First-principles data

formula, space group, case, method, remark, result, experiment
Th2BeAlSi2, "P-6m2, No. 187", -, r2SCAN, -, theoretical density 7.51 g/cm³; E_compound − E_competing phases 43 meV atom⁻¹; cohesive energy of the solid 5.37 eV/atom; total density of states (TDOS) at E_F 0.75 per eV per atom, -
Li2Cd3SiSb4, "I-42m, No. 121", start: r²SCAN, derived from G0W0 from r2SCAN, -, theoretical G0W0 bandgap mismatch relative to a target of 0.8 eV 0.02 eV, -
SmThN2Cl, "P3m1, No. 156", -, r2SCAN, -, cell volume per atom 20.0 Å^3/atom, -
LiNd3SiSe4S3, "P63, No. 173", -, HSE06, 4f levels left out, theoretical band gap 3.11 eV, -
PtCdIn, "F-43m, No. 216", -, r2SCAN, -, ⟨ε_2^inter⟩ (λ = 800–2500 nm) 27.1; spectrally averaged (700–1350 nm) volume-normalised absorption of a small nanosphere in water 2.2 μm² per μm³; spectrally averaged (400–700 nm) volume-normalised absorption of a small nanosphere in water 29.8 μm² per μm³, -
K10Na9Cl19, "C2/m, No. 12", -, r2SCAN, -, clamped-ion dielectric permittivity ε(∞) 2.35, -
MgInGaS4, R3m, -, HSE06, -, theoretical E_g^dir 2.04 eV, -
CAs2O5, "P212121, No. 19", -, r2SCAN, -, enthalpy of formation -1.27 eV/atom, -
BaPtAs, P63/mmc, -, r2SCAN+rVV10, -, theoretical density 8.80 g/cm³; cohesive energy of the solid 4.92 eV/atom; total density of states (TDOS) at E_F 0.785 per eV per atom, -
RhIrP, "Pnma, No. 62", -, r2SCAN, -, net magnetization 0.00 μ_B/atom, -
monoclinic zinc orthoborate, -, -, G0W0 with spin-orbit coupling, -, theoretical band gap 5.76 eV, -
Li3Zn3Sb2As, "Imm2, No. 44", -, HSE06, -, cell volume per atom 20.1 Å^3/atom, -
NaGaTe2, "Fdd2, No. 43", -, r2SCAN+rVV10, -, enthalpy of formation -0.69 eV/atom, -
Ca3Cu2Zn2P4, "P-3m1, No. 164", -, r2SCAN, -, theoretical density 4.07 g/cm³; E_compound − E_competing phases 0 meV atom⁻¹; cohesive energy of the solid 3.71 eV/atom, -
NaHfZrTe3, "R3m, No. 160", -, PBEsol, -, ρ(300 K) for 8 nm × 8 nm wire 70.6 μΩ cm, -
FeRh4Ir, "P4/mmm, No. 123", -, "r2SCAN, from the Fermi surface", -, ⟨ω_p⟩ 5.35 eV, -
CsI2F, "P4/mmm, No. 123", -, r2SCAN+rVV10, -, net magnetization 0.00 μ_B/atom, -
Pt3Bi2Te2, "R-3m, No. 166", -, r2SCAN+rVV10, -, theoretical density 12.24 g/cm³; E_compound − E_competing phases 36 meV atom⁻¹; cohesive energy of the solid 4.37 eV/atom; total density of states (TDOS) at E_F 0.39 per eV per atom, -
indium telluride chloride, "Pm, No. 6", -, optB86b-vdW, -, enthalpy of formation -0.71 eV/atom, -
La2Ni2I, "Ama2, No. 40", -, r2SCAN, -, enthalpy of formation -0.79 eV/atom, -
lanthanum fluoride, "R-3c, No. 167", -, HSE06, -, theoretical E_g^dir 8.79 eV, "LaF3 (P-3c1): optical gap = 10.1 eV (295 K, synchrotron VUV absorption edge)"
cobalt(II) oxide, "P63/mmc, No. 194", -, r2SCAN+U, -, cell volume per atom 9.7 Å^3/atom, CoO (Fm-3m): volume = 9.65 Å³/atom (diffraction)
yttrium oxide, "R-3c, No. 167", -, PBEsol, -, enthalpy of formation -3.60 eV/atom, "Y2O3 (cubic, Ia-3): formation enthalpy = -3.949 eV/atom (298 K)"
arsenic pentachloride, "Pmmn, No. 59", -, rev-vdW-DF2, -, cell volume per atom 27.9 Å^3/atom, -
Y4CI5, "C2/m, No. 12", -, "r2SCAN+rVV10, from the Fermi surface", -, ⟨ω_p⟩ 1.61 eV, -
Sm3CuGeS7, "P63, No. 173", -, r2SCAN, -, theoretical density 5.28 g/cm³; E_compound − E_competing phases -45 meV atom⁻¹, "density = 5.3768 g/cm³ (hexagonal, calculated from X-ray cell)"
Na5As2H, P4mm, -, PBEsol, -, enthalpy of formation -0.34 eV/atom, -
LuCo, "Pm-3m, No. 221", -, LDA, -, net magnetization 0.00 μ_B/atom, -
lanthanum monohydride, "Fm-3m, No. 225", -, r2SCAN+rVV10, -, "ħω_p (largest principal component) 4.13 eV; plasma frequency anisotropy (ω_p,max − ω_p,min) 0.00 eV", -
Th2PdC2, "I4/mmm, No. 139", -, r2SCAN, -, net magnetization 0.00 μ_B/atom, -
LiMg2InTe3, "P3m1, No. 156", -, r2SCAN+rVV10, -, cell volume per atom 31.2 Å^3/atom, -
SrMgZn4P4, C2/m, -, PBEsol, -, clamped-ion dielectric permittivity ε(∞) 12.47; lowest zone-centre optical mode frequency 69 cm-1; maximum zone-center phonon frequency with LO-TO splitting 348 cm-1; mean wavenumber of the polar vibrational modes 118 cm-1, -